## CsScH3 [P63/mmc]
r2SCAN+rVV10 results
maximum on-site magnetic moment: 0.39 Bohr magnetons
saturation magnetization: 0.00 T
magnitude of the spin polarization at the Fermi level: 0.0 %
energy change from FM to the most stable non-FM ordering: -13 meV per magnetic atom

## PrN2 [I4/mmm]
r2SCAN meta-GGA results
remark: 4f moments left out
maximum on-site magnetic moment: 0.14 Bohr magnetons
saturation magnetization: 0.16 T
magnitude of the spin polarization at the Fermi level: 15 %
energy change from FM to the most stable non-FM ordering: 4 meV per magnetic atom

## AlB2-type UB2
r2SCAN meta-GGA results
remark: the magnetic order is undecided
maximum on-site magnetic moment: 1.02 Bohr magnetons
saturation magnetization: 0.42 T
magnitude of the spin polarization at the Fermi level: 20 %
energy change from FM to the most stable non-FM ordering: 2 meV per magnetic atom

## elpasolite K2NaFeF6
r2SCAN+U results
maximum on-site magnetic moment: 4.09 Bohr magnetons
saturation magnetization: 0.00 T
energy change from FM to the most stable non-FM ordering: -1 meV per magnetic atom

## hexagonal LaNiIrH2 [P-6m2]
r2SCAN meta-GGA results
maximum on-site magnetic moment: 0.76 Bohr magnetons
saturation magnetization: 0.00 T
magnitude of the spin polarization at the Fermi level: 0.0 %
energy change from FM to the most stable non-FM ordering: -32 meV per magnetic atom

## ilmenite-type MgMnO3
r2SCAN+U results
maximum on-site magnetic moment: 2.63 Bohr magnetons
saturation magnetization: 0.72 T
energy change from FM to the most stable non-FM ordering: 2 meV per magnetic atom
experiment: ordered moment = 2.527 μB (for Mn, 3 K, powder neutron diffraction)

## CeCoPt4Si [P4/mmm]
r2SCAN meta-GGA results
maximum on-site magnetic moment: 1.32 Bohr magnetons
saturation magnetization: 0.00 T
magnitude of the spin polarization at the Fermi level: 0.0 %
energy change from FM to the most stable non-FM ordering: -5.9 meV per magnetic atom

## orthorhombic ZrMnGe [Pnma]
r2SCAN meta-GGA results
maximum on-site magnetic moment: 3.46 Bohr magnetons
saturation magnetization: 0.00 T
magnitude of the spin polarization at the Fermi level: 0.0 %
energy change from FM to the most stable non-FM ordering: -47 meV per magnetic atom

## tetragonal ZrCr2H4 [I41/a]
r2SCAN meta-GGA results
maximum on-site magnetic moment: 2.52 Bohr magnetons
saturation magnetization: 0.00 T
magnitude of the spin polarization at the Fermi level: 0.0 %
energy change from FM to the most stable non-FM ordering: -279 meV per magnetic atom

## orthorhombic YCr2H6 [Pmma]
GGA-PBEsol results
maximum on-site magnetic moment: 0.53 Bohr magnetons
saturation magnetization: 0.00 T
magnitude of the spin polarization at the Fermi level: 0.0 %
energy change from FM to the most stable non-FM ordering: -31 meV per magnetic atom

## Rh2CoSn [I4/mmm]
r2SCAN meta-GGA results
maximum on-site magnetic moment: 2.13 Bohr magnetons
saturation magnetization: 0.55 T
magnitude of the spin polarization at the Fermi level: 21 %
experiment: saturation moment per atom = 0.61 μB

## delafossite AgCrO2 [R-3m]
r2SCAN+U results
maximum on-site magnetic moment: 2.47 Bohr magnetons
saturation magnetization: 0.00 T
energy change from FM to the most stable non-FM ordering: -4 meV per magnetic atom

## tetragonal BaHoFe2O5 [P4/mmm]
GGA-PBEsol results
remark: 4f moments left out
maximum on-site magnetic moment: 3.04 Bohr magnetons
saturation magnetization: 0.00 T
magnitude of the spin polarization at the Fermi level: 0.0 %
energy change from FM to the most stable non-FM ordering: -31 meV per magnetic atom

## tetragonal CeIr2B2C [I4/mmm]
r2SCAN meta-GGA results
maximum on-site magnetic moment: 0.46 Bohr magnetons
saturation magnetization: 0.00 T
magnitude of the spin polarization at the Fermi level: 0.0 %
energy change from FM to the most stable non-FM ordering: -9 meV per magnetic atom

## cubic VMnGe [F-43m]
r2SCAN meta-GGA results
maximum on-site magnetic moment: 3.12 Bohr magnetons
saturation magnetization: 0.32 T
magnitude of the spin polarization at the Fermi level: 1 %

## hexagonal NbMnGe [P-62m]
r2SCAN meta-GGA results
maximum on-site magnetic moment: 3.28 Bohr magnetons
saturation magnetization: 0.00 T
magnitude of the spin polarization at the Fermi level: 0.0 %
energy change from FM to the most stable non-FM ordering: -38 meV per magnetic atom

## Nb3Hg [Pm-3n]
r2SCAN meta-GGA results
remark: the magnetic order is undecided
maximum on-site magnetic moment: 0.16 Bohr magnetons
saturation magnetization: 0.13 T
magnitude of the spin polarization at the Fermi level: 27 %
energy change from FM to the most stable non-FM ordering: 0.8 meV per magnetic atom

## rhombohedral La7Mo7O30 [R-3]
r2SCAN+U results
remark: the magnetic order is undecided
maximum on-site magnetic moment: 1.67 Bohr magnetons
saturation magnetization: 0.06 T

## tetragonal CeRuN2H [P4/mmm]
r2SCAN meta-GGA results
remark: the magnetic order is undecided
maximum on-site magnetic moment: 0.37 Bohr magnetons
saturation magnetization: 0.21 T
magnitude of the spin polarization at the Fermi level: 10 %
energy change from FM to the most stable non-FM ordering: 1 meV per magnetic atom

## cubic MnRhZn2 [Fm-3m]
r2SCAN meta-GGA results
maximum on-site magnetic moment: 3.83 Bohr magnetons
saturation magnetization: 0.00 T
magnitude of the spin polarization at the Fermi level: 0.0 %
energy change from FM to the most stable non-FM ordering: -53 meV per magnetic atom

## cubic Fe3GaH [Pm-3m]
r2SCAN meta-GGA results
maximum on-site magnetic moment: 2.41 Bohr magnetons
saturation magnetization: 1.73 T
magnitude of the spin polarization at the Fermi level: 5 %
energy change from FM to the most stable non-FM ordering: 141 meV per magnetic atom

## Mn4CrO5(OH)5 [Cm]
r2SCAN+rVV10 results
remark: the magnetic order is undecided
maximum on-site magnetic moment: 3.21 Bohr magnetons
saturation magnetization: 0.19 T
energy change from FM to the most stable non-FM ordering: -42 meV per magnetic atom

## orthorhombic CoNbTe2 [Cmce]
r2SCAN+rVV10 results
maximum on-site magnetic moment: 1.18 Bohr magnetons
saturation magnetization: 0.00 T
magnitude of the spin polarization at the Fermi level: 0.0 %
energy change from FM to the most stable non-FM ordering: -12 meV per magnetic atom

## tetragonal LaFeGe3 [I4mm]
r2SCAN meta-GGA results
maximum on-site magnetic moment: 1.70 Bohr magnetons
saturation magnetization: 0.14 T
magnitude of the spin polarization at the Fermi level: 7 %
energy change from FM to the most stable non-FM ordering: 49 meV per magnetic atom